Calculated properties

According to GGA-PBE, the (100) face of WMgSr₂O₆ [I4/m, #87] (5.6 Å film) (remark: doubtful: it includes the strain energy of another functional's geometry) has a surface energy of 1.08 J/m².
According to BLYP, the (001) surface of rock-salt CaSe [Fm-3m] (14.9 Å film) (remark: doubtful: it includes the strain energy of another functional's geometry) has a surface energy of 0.26 J/m².
At the GGA-PBEsol level, TiSi₃O₈ [C2, #5] shows a V/N of 17.3 Å^3/atom.
According to GGA-PBE, a sheet of HfSnMoS6 has an electron affinity of 5.45 eV.
According to B3LYP, PdKCsBr₄ [Pmmm, #47] (remark: doubtful) has a theoretical largest spacing between adjacent energy levels near the Fermi level of 3.070 eV.
According to LDA, the (10-10) face of ScAuO₂ [P6₃/mmc, #194] (13.9 Å film) has an ionization potential of 5.46 eV.
According to GGA-PBE, a (100) film of Mo₃Nb₂ (about 13 Å thick ({211} on the underlying cubic axes), with Re for the outermost Mo) has an average DOS within approximately ±0.2 eV of the Fermi level of 0.732 states/eV per atom.
According to GGA-PBE, Teᵢ⁰ in ordered Sb₂Te₂.₅Se₀.₅ [P1, #1] (30-atom cell, from the pure elements) (remark: doubtful: it includes the strain energy of another functional's geometry) has an E_f of 2.65 eV.
At the SCAN level, the (110) surface of HgTe [F-43m] (9.4 Å film) (remark: doubtful: it includes the strain energy of another functional's geometry) shows a surface energy of 0.14 J/m².
According to HSE06@PBE, a sheet of ordered Hf₀.₇₅Zr₀.₂₅Se₂ [P2/m, #10] (2 layers) has a theoretical min. direct gap of 1.167 eV.
According to rVV10, the (001) face of NbTi₂N₃ [I4/mmm, #139] (19.2 Å film) has an average DOS within approximately ±0.2 eV of the Fermi level of 0.461 states/eV per atom.
According to GGA-PBEsol, As(S) (site 1 of 3) in Cu₄Na₂S₃ [C2/m, #12] (8.33% As) has a unit-cell edge length a of 15.96 Å, a b of 3.758 Å, a lattice parameter c of 10.23 Å, a mean dopant-site bond length (CN = 3) of 2.330 Å and a ΔV/V (per-atom volumes) of 1.253 %.
Experimentally, NaF (Fm-3m) has a band gap of 11.0 eV. At the RPBE level, rock-salt NaF [Fm-3m] shows a theoretical min. direct gap of 5.976 eV.
Experiment gives bulk TiO2 (anatase, I41/amd) a band gap of 3.2 eV (bulk). At the HSE06 level, the (11-20) face of TiO₂ [P6₂22, #180] (12.4 Å film) shows a theoretical band gap of 4.78 eV.
According to LDA, Ru₃TiO₈ [Immm, #71] has an average DOS within approximately ±0.4 eV of the Fermi level of 0.629 states/eV per atom.
As measured, bulk GeS0.5Se0.5 (alloy, Pnma) has a band gap of 1.38 eV (polarised absorption and photoreflectance). According to HSE06, a sheet of ordered GeS₀.₅Se₀.₅ [Pmc2₁, #26] (2 layers) has a theoretical band gap of 1.83 eV.
At the PET-OMat-S (machine-learned potential) level, NiRhCuAl [Pmm2] shows an excess enthalpy over a mechanical mixture of Pmm2 Ni₂CuAl and Pmm2 Rh₂CuAl of 32.37 meV atom⁻¹.
At the LDA level, double perovskite WZnCa₂O₆ shows a formation energy per atom of -2.86 eV/atom.
At the PBE+D3(BJ) level, a sheet of HfZrSe4 [C2/m] (3 layers) shows a cleaving energy of 0.46 J/m².
According to optB88-vdW, HfVS4 [P2/m] (remark: doubtful: it includes the strain energy of another functional's geometry) has a formation energy per atom of -1.35 eV/atom.
According to GGA-PBE, the (010) face of BaSb₂ [C2/m, #12] (10.3 Å film) has a theoretical band gap of 0.00 eV.
At the r²SCAN level, Nb(Ta)⁰ (site 3 of 5) in NbTa₅N₆ [Pm, #6] (24-atom cell) shows an average outward displacement of the defect's nearest neighbors of 0.013 Å and a maximum atomic displacement in the host lattice of 0.016 Å.
Experimentally, ZnO (P63mc) has a volume of 11.80 Å³/atom (diffraction). At the GGA-PBEsol level, B3 ZnO shows a V/N of 11.8 Å^3/atom.
According to GGA-PBEsol, the (100) face of MnTaSi₄ [C2/m, #12] (15.6 Å film) has an average DOS within approximately ±0.2 eV of the Fermi level of 0.426 states/eV per atom, a spin polarisation near the Fermi level of 3.59 % and a largest single-site spin moment (m_max) of 1.505 Bohr magnetons.
At the PBE+D3(BJ) level, Sb substituting for Ta in TaWSSe3 [P3m1] (1 in 4) shows an average DOS within approximately ±0.4 eV of the Fermi level of 0.266 states/eV per atom.
According to GGA-PBEsol, the (010) face of SnPb₂Se₂Te [Imm2, #44] (12.4 Å film) (remark: doubtful) has a theoretical band gap of 0.63 eV.
At the GGA-PBEsol level, the (11-20) face of Ge₂SiC [P3m1, #156] (7.0 Å film) shows an ionization potential of 4.57 eV.
At the MACE-MPA-0 (machine-learned potential) level, Al(Mg) in perovskite MgKF₃ (1 in 7) shows a ΔE_sub of 1.48 eV.
According to GGA-PBEsol, the (10-10) face of Ta₂HfC₃ [P-3m1, #164] (8.3 Å film) has a mean nearest-neighbour (NN) spacing of 2.085 Å, a geometric slab thickness excluding atomic radii of 7.041 Å and a shortest interatomic contact of 1.987 Å.
According to HSE06@PBE, ordered Ta₀.₇₅Nb₀.₂₅AsO₅ [Pm, #6] has a theoretical band gap of 4.65 eV.
At the SevenNet-0 (machine-learned potential) level, the (100) surface of matlockite PbFCl [P4/nmm] (6.0 Å film) shows a surface energy of 0.30 J/m².
At the GGA-PBEsol level, the (100) surface of AlNO4 [P21] (7.8 Å film) shows a mean nearest-neighbour (NN) spacing of 1.413 Å, a geometric slab thickness excluding atomic radii of 6.442 Å and a shortest interatomic contact of 1.239 Å.